Computed values

Formula & Symmetry & Case & measured & Theory & Remark & Result \\
\hline
ordered Mg₀.₂₅Zn₀.₇₅Se & P-43m & neutral V_Zn, simulation box of 32 atoms & - & HISS & - & calculated max. energy gap near E_F 2.913 eV; calculated electronic gap between occupied and empty levels 0.000 eV \\
Fr₂ScInBr₆ & Fm-3m & Zn_In, substitution level 1/4 & - & TM & doubtful: the moment doesn't fit the electron count, so bands are partly filled on this k-mesh & calculated max. energy gap near E_F 0.757 eV; calculated electronic gap between occupied and empty levels 0.000 eV \\
Li₃Tl₂Br₅ & C2/m & - & - & DD-r2SCANH & - & calculated max. energy gap near E_F 5.044 eV; calculated electronic gap between occupied and empty levels 5.044 eV \\
chalcopyrite cadmium germanium phosphide & I-42d & Br_P, substitution level 1/16 & undoped CdGeP2 (I-42d): band gap = 1.8 eV (77 K, direct, E parallel c, photoluminescence) & HSE & - & calculated max. energy gap near E_F 0.933 eV; calculated electronic gap between occupied and empty levels 0.933 eV \\
In₂Al₅Sb₇ & Imm2 & - & - & DD-PBE0 & - & calculated max. energy gap near E_F 1.361 eV; calculated electronic gap between occupied and empty levels 1.361 eV \\
AgAlSiO₄ & I-4 & Ga_Si, substitution level 1/5 & - & HSE & - & calculated max. energy gap near E_F 3.434 eV; calculated electronic gap between occupied and empty levels 0.119 eV; total spin moment per cell 1 Bohr magnetons; maximum atom-resolved spin moment 0.126 Bohr magnetons \\
CsK₂Sb (cesium potassium antimonide) & Fm-3m & As_Sb, substitution level 1/8 & undoped CsK2Sb (Fm-3m): band gap = 1.0 eV & DD-r2SCANH & - & calculated max. energy gap near E_F 2.014 eV; calculated electronic gap between occupied and empty levels 2.014 eV \\
K$_{2}$ZnO$_{2}$ & Ibam, no. 72 & Rb replacing K, 1/12 substitution & - & MN12-SX & - & calculated max. energy gap near E_F 3.382 eV; calculated electronic gap between occupied and empty levels 3.382 eV \\
beta-NaFeO2-type magnesium silicon nitride & - & - & band gap = 5.6 eV (wurtzite-type superstructure, orthorhombic, powder, X-ray absorption and emission spectroscopy) & HSE06+SOC & - & calculated max. energy gap near E_F 5.555 eV; calculated electronic gap between occupied and empty levels 5.555 eV \\
Ca₂SnGeSe₄ & P2/m & Li_Ge, substitution level 1/4 & - & SG4 & - & calculated max. energy gap near E_F 1.101 eV; calculated electronic gap between occupied and empty levels 0.000 eV \\
AgHg₂GaS₄ & I-42m & - & - & HSE & - & calculated max. energy gap near E_F 1.207 eV; calculated electronic gap between occupied and empty levels 1.207 eV \\
Rb₂PdH₆ & Fm-3m & neutral Hᵢ, simulation box of 36 atoms & - & MS-B86bl & - & calculated max. energy gap near E_F 1.917 eV; calculated electronic gap between occupied and empty levels 0.853 eV \\
chalcopyrite CuBSe2 & I-42d & - & - & GW (G0W0 from r2SCAN) & - & calculated max. energy gap near E_F 1.919 eV; calculated electronic gap between occupied and empty levels 1.919 eV \\
MgZnCo₄S₈ & F-43m & neutral V_S (next to 3 Co and 1 Mg), simulation box of 28 atoms & - & DD-r2SCANH & - & calculated max. energy gap near E_F 0.963 eV; calculated electronic gap between occupied and empty levels 0.963 eV \\
La2NiPtO6 & C2/m & - & - & HSE & not the ground state & calculated max. energy gap near E_F 3.417 eV; calculated electronic gap between occupied and empty levels 3.417 eV; maximum atom-resolved spin moment 1.725 Bohr magnetons \\
Sr₂AlNbO₆ (strontium aluminum niobate) & Fm-3m & - & - & PBE0 & - & calculated max. energy gap near E_F 5.372 eV; calculated electronic gap between occupied and empty levels 5.372 eV \\
Cd2P2O7 & P-1 & - & - & DD-RSH-CAM & - & calculated max. energy gap near E_F 7.008 eV; calculated electronic gap between occupied and empty levels 7.008 eV \\
Ga₅Al₃P₆As₂ & Cm & - & - & r²SCAN & - & calculated max. energy gap near E_F 1.823 eV; calculated electronic gap between occupied and empty levels 1.823 eV \\
CdI2 & - & sheet & - & DFT-LDA & - & calculated max. energy gap near E_F 2.433 eV; calculated electronic gap between occupied and empty levels 2.433 eV \\
Mg₂SeI₂ & - & atomically thin sheet & - & TASK & - & calculated max. energy gap near E_F 4.641 eV; calculated electronic gap between occupied and empty levels 4.641 eV \\
RbRuCl₆ & R-3m & F_Cl, substitution level 1/24 & - & DD-r2SCANH & - & calculated max. energy gap near E_F 1.939 eV; calculated electronic gap between occupied and empty levels 1.939 eV; total spin moment per cell 0.000 Bohr magnetons; maximum atom-resolved spin moment 2.065 Bohr magnetons \\
Cs₂PbGeBr₆ & Fm-3m & Se_Br, x_Se = 16.7% & - & HSE & - & calculated max. energy gap near E_F 0.998 eV; calculated electronic gap between occupied and empty levels 0.000 eV \\
Pb₆STe₅ & P-3m1 & Bi_Pb (site 2 of 3), substitution level 1/24 & - & HSE & - & calculated max. energy gap near E_F 0.965 eV; calculated electronic gap between occupied and empty levels 0.000 eV \\
NaAuO₂ (sodium aurate) & Cmcm & neutral Oᵢ, simulation box of 48 atoms & - & DSH & - & calculated max. energy gap near E_F 4.491 eV; calculated electronic gap between occupied and empty levels 4.491 eV \\
ZrTeS₄ & - & Sb_Te in a sheet, substitution level 1/6 & - & GGA-PBEsol & - & calculated max. energy gap near E_F 0.858 eV; calculated electronic gap between occupied and empty levels 0.000 eV \\
CuCNS & P6₃mc & Al_Cu, substitution level 1/18 & undoped CuCNS (P63mc): band gap = 3.6 eV & GAM & - & calculated max. energy gap near E_F 0.952 eV; calculated electronic gap between occupied and empty levels 0.000 eV \\
Ti₂PtNiSi₂ & R3m & neutral V_Ti (10-fold site), simulation box of 24 atoms & - & DD-PBE0 & doubtful & calculated max. energy gap near E_F 0.378 eV; calculated electronic gap between occupied and empty levels 0.378 eV \\
MgAl₂O₄ (magnesium aluminate) & I4₁/amd & P_Al, substitution level 1/8 & - & HSE & - & calculated max. energy gap near E_F 3.731 eV; calculated electronic gap between occupied and empty levels 3.731 eV \\
FrKCl₂ & R-3m & neutral V_Cl, simulation box of 28 atoms & - & HISS & - & calculated max. energy gap near E_F 5.226 eV; calculated electronic gap between occupied and empty levels 0.227 eV; total spin moment per cell 1 Bohr magnetons; maximum atom-resolved spin moment 0.028 Bohr magnetons \\
ordered Sc₀.₇₅Ga₀.₂₅N & Cmmm & - & - & GGA-PBEsol & - & calculated max. energy gap near E_F 0.386 eV; calculated electronic gap between occupied and empty levels 0.386 eV \\
titanite-type CaGe₂O₅ & C2/c & - & - & DD-r2SCANH & - & calculated max. energy gap near E_F 6.131 eV; calculated electronic gap between occupied and empty levels 6.131 eV \\
Ba₃Ti₃PO₈ & P1 & pair in the middle configuration & - & HSE & - & calculated max. energy gap near E_F 1.585 eV; calculated electronic gap between occupied and empty levels 1.585 eV \\